DFT results

[BEEF-vdW] carlinite (dithallium sulfide): volume per atom = 36.2 Å³ per atom [expt.: volume = 28.71 Å³/atom (diffraction)]
[r2SCAN0] hexagonal lanthanum tribromide: volume per atom = 31.7 Å³ per atom [expt.: volume = 30.98 Å³/atom (diffraction)]
[r2SCAN+D3] gahnite (zinc aluminate): volume per atom = 9.3 Å³ per atom [expt.: volume = 9.46 Å³/atom (diffraction)]
[PBE+U] SrCrO4 [P21/c]: volume per atom = 14.9 Å³ per atom [expt.: volume = 14.26 Å³/atom (diffraction)]
[optB88-vdW] tetradymite-type Sb2Te2Se [No. 166]: volume per atom = 31.7 Å³ per atom [expt.: volume = 30.32 Å³/atom (302 K, diffraction)]
[MS2] C15 Cr2Nb [No. 227]: volume per atom = 13.7 Å³ per atom [expt.: volume = 14.13 Å³/atom (diffraction)]
[r2SCAN0] ThCr2Si2-type Pd2BaAs2 [No. 139]: volume per atom = 20.8 Å³ per atom
[SCAN] chalcopyrite copper thiogallate: volume per atom = 18.5 Å³ per atom [expt.: volume = 18.75 Å³/atom (diffraction)]
[B3LYP] TiP-type molybdenum monocarbide: volume per atom = 10.6 Å³ per atom
[r2SCAN+D4] GdCd4O(BO3)3 [Cm]: volume per atom = 11.9 Å³ per atom [expt.: volume = 12.04 Å³/atom (293 K, diffraction)]
[revPBE+D3] 1T-hafnium(IV) telluride [No. 164]: volume per atom = 27.8 Å³ per atom
[r2SCAN] orthorhombic SiP [Cmc21]: volume per atom = 21.8 Å³ per atom [expt.: volume = 20.64 Å³/atom (293 K, diffraction)]
[RPBE] wurtzite-stannite Cu2CdGeS4 [Pmn21]: volume per atom = 21.2 Å³ per atom [expt.: volume = 19.85 Å³/atom (diffraction)]
[HSE06] orthorhombic Dy2Ba3P4S16 [No. 60]: volume per atom = 25.6 Å³ per atom [expt.: volume = 24.72 Å³/atom (293 K, diffraction)]
[rVV10] rock-salt burnt lime: volume per atom = 14.0 Å³ per atom [expt.: volume = 13.95 Å³/atom (298 K, diffraction)]
[PBEsol] orthorhombic manganese metagermanate (MnGeO3) [No. 61]: volume per atom = 12.1 Å³ per atom [expt.: volume = 12.20 Å³/atom (diffraction)]
[r2SCAN+D3] Na7Co2O6 [C2/c]: volume per atom = 13.7 Å³ per atom [expt.: volume = 14.47 Å³/atom (diffraction)]
[revPBE+D3] AlB2-type ZrB2 [P6/mmm]: volume per atom = 9.9 Å³ per atom [expt.: volume = 10.18 Å³/atom (diffraction)]
[vdW-DF-cx] zinc-blende copper monofluoride: volume per atom = 13.8 Å³ per atom
[vdW-DF3-opt2] rhombohedral manganese selenophosphate (MnPSe3) [No. 148]: volume per atom = 22.7 Å³ per atom
[rVV10] cubic GaZrPd2 [No. 225]: volume per atom = 17.2 Å³ per atom
[rVV10] otavite (cadmium(II) carbonate): volume per atom = 11.8 Å³ per atom [expt.: volume = 11.39 Å³/atom (diffraction)]
[r2SCAN+rVV10, at 300 K with vibrations] zinc-blende cadmium(II) telluride: volume per atom = 34.8 Å³ per atom [expt.: volume = 34.01 Å³/atom (diffraction)]
[rev-vdW-DF2] C15 Ir2Y [No. 227]: volume per atom = 17.9 Å³ per atom [expt.: volume = 17.75 Å³/atom (diffraction)]
[rev-vdW-DF2] delta-dinickel silicide: volume per atom = 10.9 Å³ per atom [expt.: volume = 10.87 Å³/atom (diffraction)]
[optB86b-vdW] BiVO2(SeO3)2 [P21/c]: volume per atom = 13.8 Å³ per atom [expt.: volume = 13.71 Å³/atom (293 K, diffraction)]
[PBEsol] orthorhombic Cu3Bi6S10I [No. 62]: volume per atom = 23.1 Å³ per atom [expt.: volume = 23.98 Å³/atom (296 K, diffraction)]
[r2SCAN+D4] cubic gadolinium hexaboride (GdB6) [No. 221]: volume per atom = 9.8 Å³ per atom [expt.: volume = 9.93 Å³/atom (diffraction)]
[MACE-MPA-0 (a learned potential that was trained on PBE), at its own relaxed structure and not DFT's] Pd2Ga [Pnma]: volume per atom = 15.0 Å³ per atom [expt.: volume = 14.54 Å³/atom (diffraction)]
[r2SCAN0] NbFeSb [F-43m]: volume per atom = 18.1 Å³ per atom
[r2SCANh] K2PdSe10 [Pbam]: volume per atom = 30.4 Å³ per atom
[PBEsol, at 300 K with vibrations, on the crystal relaxed again in that] cubic perovskite potassium zinc trifluoride: volume per atom = 13.6 Å³ per atom [expt.: volume = 13.29 Å³/atom (diffraction)]